DFT results

## letovicite (H₁₃N₃O₈S₂)
r²SCAN+rVV10 results
volume: 8.2 Å³ per atom
experimental value: volume 8.65 Å³/atom (293 K, diffraction)